ordered VW0.5Mo0.5S4 (Pmm2, No. 25) by PBE+D3(BJ) => volume 16.9 Å³ per atom
Al6Se7 (P2_1/m, No. 11) by PBEsol => enthalpy of formation -0.64 eV per atom
α-GeSe (Pnma) by rVV10 => compression modulus 28 GPa [measured: bulk modulus 37.9 GPa]
CsCl-type RhIn (Pm-3m) by PBEsol => cell length a 3.190 Å, crystal density 11.13 g cm⁻³, average nearest-neighbor distance ⟨dNN⟩ 2.763 Å [measured: a = 3.2 Å (CsCl type (B2))]
W4NbC5 (P-6m2, No. 187) by PBE => near-Fermi-level density of states (DOS, window half-width ≈ 0.2 eV) 0.261 states/eV per atom
alpha-manganese(II) sulfate by PBE => largest S–ligand distance in the first coordination shell 1.512 Å
ordered In0.5Ga0.5Sb (P3m1, No. 156) by PBE (remark: doubtful: it includes the strain energy of another functional's geometry) => enthalpy of formation -0.10 eV per atom
MnLaYO4 (I4mm) by PBE => net magnetization 0.51 Bohr magnetons per atom
Sn2ZrS6, atomically thin sheet by HSE06@PBE => electron affinity χ 5.40 eV
ZIS, atomically thin sheet by PBEsol (remark: doubtful) => E_vac − EF 6.51 eV
GeSi8C3 (Cm, No. 8) by AM05 (remark: doubtful: it includes the strain energy of another functional's geometry) => enthalpy of formation 0.34 eV per atom
SnGe2N4 (Pm), -1.5% uniaxial strain along [100] by MACE-MPA-0 (machine-learned potential) => strain energy per atom 0.983 meV per atom, uniaxial stress σ (positive in tension) -1.474 GPa